Within PET-MAD-S 1.6+D3(BJ) (machine-learned potential), V2O5 (P-1, no. 2) (under biaxial strain of +1% in the (100) plane) is found to have a volume of 13 Å³ per atom. Measurements on unstrained V2O5 (Pmmn) find a volume of 12.65 Å³/atom (diffraction).